| formula | space group | system | experimental value | functional | remark | theoretical bandgap [eV] |
|---|---|---|---|---|---|---|
| HfTaGe2Si2 | C2 | on the lattice of TiTaGe2Si2 | - | GGA-PBE | - | 0.00 |
| CdSnO2 | P4mm, #99 | - | - | HSE06@PBE | - | 1.13 |
| ZnSnO3 | R3c, #161 | - | band gap = 3.4 eV | PBE0@PBE | - | 3.45 |
| Na2CoGaO4 | C2/m, #12 | - | - | HSE03 | - | 3.97 |
| CuFe7C2 | P4/mmm, #123 | -1.5% biaxial strain in the (001) plane, other dimensions held | - | LDA | - | 0.00 |
| SrGeMoO6 | P312, #149 | -2.25% biaxial strain in the (11-20) plane | - | GGA-PBE | - | 1.86 |
| NbSbO5 | Cc, #9 | -1.6% biaxial strain in the (001) plane | - | HSE06@PBE | - | 3.91 |
| SnGeSi2O8 | Pmmm, #47 | +1.5% uniaxial strain along [010] | - | HSE06+D3(BJ) | - | 4.16 |
| rutile TiO2 | P42/mnm | +1.5% biaxial strain in the (100) plane | unstrained TiO2 (rutile, P42/mnm): band gap = 3.03 eV (bulk) | HSE | - | 3.31 |
| Sc4InN5 | C2/m | - | - | GGA-PBEsol | - | 0.69 |
| CoZnTe2 | P-4m2, #115 | - | - | WC | doubtful: the gap is so narrow that the bands may be crossed or inverted | 0.04 |
| beta-NaFeO2-type ZnGeN2 | - | +0.5% biaxial strain in the (001) plane | unstrained ZnGeN2 (Pna21): band gap = 3.3 eV (approximate value) | PBE0@PBE | - | 3.59 |
| WMoS2Se2 | Pm | -1% biaxial strain in the (001) plane | WMoS2Se2 (alloy, P63/mmc): optical gap = 1.74 eV (nanostructure, UV-Vis absorbance) | HSE06@PBE | - | 1.22 |
| Cd2MnZnTe4 | Cm | - | - | GGA-PBEsol | - | 0.58 |
| CdZrCSe | P3m1, #156 | - | - | GGA-PBEsol | - | 0.86 |
| Al2Ga3N3Sb2 | R3m, #160 | - | - | LDA | - | 0.00 |
| HfPtS4 | P2/m | +2% biaxial strain in the (100) plane | - | optB88-vdW | - | 0.57 |
| Ge2SeTe | Cm | +1.5% uniaxial strain along [010] | - | GGA-PBEsol | - | 0.17 |
| Ga3AlO6 | Cm | - | Al0.5Ga1.5O3 (alloy, monoclinic beta, C2/m): band gap = 5.15 eV (film, XPS energy loss onset) | PBE+D3 | - | 2.64 |
| SrGa2Se4 | Cccm, #66 | +1.2% biaxial strain in the (010) plane | - | GGA-PBEsol | - | 1.70 |
| Cs6OBr4 | R-3c | - | - | GGA-PBE | - | 1.81 |
| Sr2PbMoO6 | Fm-3m | at 4.5 GPa | - | HSE06@PBE | - | 1.50 |
| CrN | I4/mmm | -1% biaxial strain in the (001) plane | - | LDA | - | 0.00 |
| HfSn3O8 | P-4m2 | - | - | PBE0@PBE | - | 3.51 |
| Pb2HfTiO6 | P4/mmm, #123 | - | - | LDA | - | 1.62 |
| PtCu5Al2 | R-3m | - | - | LDA | - | 0.00 |
| cubic SrTiO3 | - | - | band gap = 3.2 eV (bulk) | r²SCANh | - | 2.94 |
| AgAuF4 | I4/mcm, #140 | -1% biaxial strain in the (001) plane | - | PBE0@PBE | - | 3.78 |
| Sr3Zr3In2C2 | P-4m2, #115 | - | - | revTPSS | - | 0.00 |
| SrCd2As2 | P-3m1 | +1% uniaxial strain along [1-100] | - | optB88-vdW | doubtful: the gap is so narrow that the bands may be crossed or inverted | 0.10 |
| rutile SnO2 | P42/mnm | +1% biaxial strain in the (110) plane | SnO2 (P42/mnm): band gap = 3.6 eV (n-type) | r²SCAN | - | 1.56 |
| Ga2PN | P-4m2 | at 2 GPa | - | GGA-PBE | - | 0.00 |